First-principles data

With PET-OMat-S+D3(BJ) (machine-learned potential), we obtain for Cd4S3Se (R3m) (-1% biaxial strain in the (0001) plane) a volume of 25.7 Å³ per atom.

Calculations on Hf4ZrN5 (Immm) (+1% biaxial strain in the (001) plane) with DFT-PBEsol yield a volume of 11.6 Å³ per atom.

Experiment gives InN (P63mc) at ambient pressure a volume of 15.39 Å³/atom (diffraction). With DFT-PBE, we obtain for B1 InN (at 3 GPa) a volume of 12.8 Å³ per atom.

Calculations on Na5AgMn3O6 (C2/c) with PBE+U yield a volume of 14.3 Å³ per atom.

Calculations on IrCoGeSi (P2₁) (uniaxial strain ε = -2% along [001]) with PET-OMat-S (machine-learned potential) yield a volume of 13.3 Å³ per atom.

Measurements on unstrained LiBr (Fm-3m) find a volume of 20.81 Å³/atom (diffraction). Calculations on LiBr (P6₃/mmc) (-1% (10-10) biaxial strain) with PET-OMAD-S+D3(BJ) (machine-learned potential) yield a volume of 18.3 Å³ per atom.

Calculations on SnGe₂ (P-6m2) (-1% (0001) biaxial strain) with GFN1-xTB (tight binding) yield a volume of 26.7 Å³ per atom.

Experiment gives GaTe (C2/m) a volume of 29.94 Å³/atom (diffraction). Calculations on hexagonal GaTe (P63/mmc) with PBE+D3(BJ) yield a volume of 30.0 Å³ per atom.

Calculations on Cr₄Hf₂Si₅ (Ibam) with DFT-PBE yield a volume of 13.6 Å³ per atom.

With DFT-PBEsol, we obtain for Si2CGe (P3m1) a volume of 15.2 Å³ per atom.

With DFT-PBEsol, we obtain for ScInY₂O₆ (R3) (-1% (10-10) biaxial strain) a volume of 13.0 Å³ per atom.

Measurements on unstrained AgI (P6mm) find a volume of 34.45 Å³/atom (diffraction). With GFN1-xTB (tight binding), we obtain for AgI (Fm-3m) (+1.6% biaxial strain in the (001) plane) a volume of 29.5 Å³ per atom.

With DFT-PBEsol, we obtain for ordered InTe₀.₅S₀.₅ (Ima2) a volume of 27.7 Å³ per atom.

With rev-vdW-DF2, we obtain for SnZr₂CGe₂ (P3m1) a volume of 21.7 Å³ per atom.

With PET-OMat-S (machine-learned potential), we obtain for TiNbGe₂Si₂ (C2) a volume of 15.4 Å³ per atom.

Calculations on CsRbClI (P4mm) (-1.2% (001) biaxial strain) with optB88-vdW yield a volume of 46.6 Å³ per atom.